compound & space group & case & experiment & method & result \\
\hline
In₂Bi₃Sb & P-6m2 & - & - & PET-MAD-S 1.6 (machine-learned potential) & V/N 30.2 Å^3/atom \\
Heusler HfCo₂Sn & - & - & saturation moment per atom 0.5025 μB (polycrystal, SQUID magnetometry) & GGA-PBEsol & net spin moment 0.49 μ_B/atom \\
La₃PtGa₅ & P-62m & - & - & r2SCAN meta-GGA & heat of formation -0.81 eV per atom \\
Fe₂InSi & P4/mmm & treated as non-magnetic & - & GGA-PBEsol & energy relative to the ferromagnetically initialized state 17.03 meV per Fe atom \\
CdI2-type ZrTe₂ & - & [11-20]–[1-100] shear strain: +1.2% & - & r²SCAN+D3(BJ) & mean nearest-neighbour distance 2.898 Å; d_min(Zr–first shell) 2.898 Å; largest Zr–ligand distance in the first coordination shell 2.907 Å \\
Sn₄Ge₃Si₃ & Imm2 & biaxially strained by -1.5% in the (001) plane & - & DFT-LDA & density of electronic states g(E) within roughly 0.2 eV on either side of the Fermi level 0.043 states/eV per atom; E_strain 4.238 meV/atom; mean in-plane normal stress in the tension-positive convention -1.808 GPa \\
4H-ZnS & - & biaxially strained by +1% in the (11-20) plane & unstrained ZnS (4-layer polytype, P63mc): volume 19.81 Å³/atom (diffraction) & HSE06 hybrid DFT & V/N 20.2 Å^3/atom \\
NbWCo₈ & P4/m & - & - & PBEsol+DMFT & maximum dynamically screened moment of a d shell in the paramagnetic state 0.456 μ_B; largest instantaneous d-shell moment m_inst 1.740 μ_B; mass enhancement m*/m 1.800 \\
ZnHg₃TeSe₃ & Cm & - & - & GGA-PBEsol & calculated Eg 0.00 eV \\
Au₈AgSn₂ & C2/m & uniaxial [100] strain of -1% & - & GGA-PBEsol & density of electronic states g(E) within roughly 0.4 eV on either side of the Fermi level 0.294 states/eV per atom; E_strain 0.332 meV/atom; uniaxial stress (tension positive) -0.590 GPa \\
Co₂MnGa & P4/mmm & ordering with P4/mmm symmetry, 67% of pairs unlike & Co2MnGa (Fm-3m): formation enthalpy -120 kJ/mol, or -0.312 eV/atom (powder, 298 K, high-temperature direct synthesis calorimetry) & PET-OMat-S (machine-learned potential) & heat of formation -0.21 eV per atom \\
Sc2SbTe & Pmmn & - & - & PET-OMAD-S (machine-learned potential) & Voigt–Reuss–Hill shear modulus 38.12 GPa; Young's modulus (Voigt–Reuss–Hill average) 96.52 GPa; polycrystalline Poisson's ratio ν (Hill average) 0.266; polycrystalline longitudinal sound velocity 4.608 km/s; speed of sound (shear waves, polycrystal) 2.602 km/s; θD from elastic constants 294.6 K \\